Computed values

Task: estimate the PBEsol+SOC result for Co4Au5 (I4/mmm) (spins ferromagnetic).
Answer: calculated band gap 0.00 eV

Task: estimate the r2SCAN+rVV10 result for hexagonal Ta2MoS4Se2 (P-6m2) (biaxial ε∥ = +1.5%, (0001) plane).
Answer: DOS near EF (about ±0.2 eV) 0.578 states/eV per atom, strain energy 6.669 meV per atom and average in-plane normal stress (+ tensile, − compressive) 3.563 GPa

Task: estimate the HSE06 hybrid DFT result for orthorhombic Ti2CrCN2 (Fmm2) (P = 4 GPa).
Answer: DOS near EF (about ±0.4 eV) 0.184 states/eV per atom and largest atomic spin magnetic moment 2.397 μ_B

Q: What does MACE-MPA-0 (machine-learned potential) give for cubic uranium cobalt antimonide (UCoSb) (F-43m)?
A: The atomic volume is 21.0 Å3/atom.

Experiment gives AgAlS2 (I-42d) a band gap of 3.13 eV (single crystal, room-temperature gap).
Q: What does evGW0@r2SCAN give for chalcopyrite AgAlS2?
A: The calculated band gap is 3.41 eV.

Task: estimate the rMS-RPBEl result for HfZr4Zn (P4/mmm).
Answer: atomic volume 21.6 Å3/atom

Task: estimate the optB88-vdW result for Ni5GaP (P4/mmm).
Answer: atomic volume 11.6 Å3/atom

Task: estimate the r2SCAN meta-GGA result for columbite-type SnO2 (biaxial ε∥ = -1.5%, (100) plane).
Answer: maximum first-shell bond length around tin 2.109 Å and (100) out-of-plane strain 1.756 %

Q: What does MACE-MPA-0 (machine-learned potential) give for cubic rubidium molybdenum sulfide (Rb4MoS4) (P-43m)?
A: The atomic volume is 35.6 Å3/atom.

Q: What does r2SCAN meta-GGA give for hexagonal manganese silicide (Mn3Si) (P63/mmc) (keeping the Mn3Ge lattice)?
A: The net spin moment is 2.60 μB/atom.

Q: What does r2SCAN meta-GGA give for orthorhombic Ag2CdGeSSe3 (Aem2)?
A: The hole effective mass mh* harmonically averaged over directions is 0.213 m₀ and the energy per atom referenced to the Cm atomic arrangement is 1.042 meV per atom.

Q: What does GGA-PBEsol give for KCd4Bi3 (P4/mmm) (remark: without LO-TO splitting)?
A: The maximum zone-center phonon frequency (no LO-TO splitting) is 122 cm-1.

Q: What does HISS give for tetragonal Ir-Ni-Sn compound Ir2NiSn (P4/mmm)?
A: The atomic volume is 14.3 Å3/atom.

Experimentally, Pd (Fm-3m) has a volume of 14.75 Å³/atom (diffraction).
Task: estimate the MACE-MPA-0 (machine-learned potential) result for Pd.
Answer: atomic volume 15.5 Å3/atom

Task: estimate the GGA-PBEsol result for trigonal Cu-Au-Sn compound Cu2Au2Sn (P3m1) (remark: doubtful).
Answer: DOS near EF (about ±0.2 eV) 0.365 states/eV per atom

Q: What does HSE06 hybrid DFT give for Co4Fe (R-3m) (remark: doubtful: it includes the strain energy of another functional's geometry)?
A: The ΔHf is -0.08 eV atom⁻¹.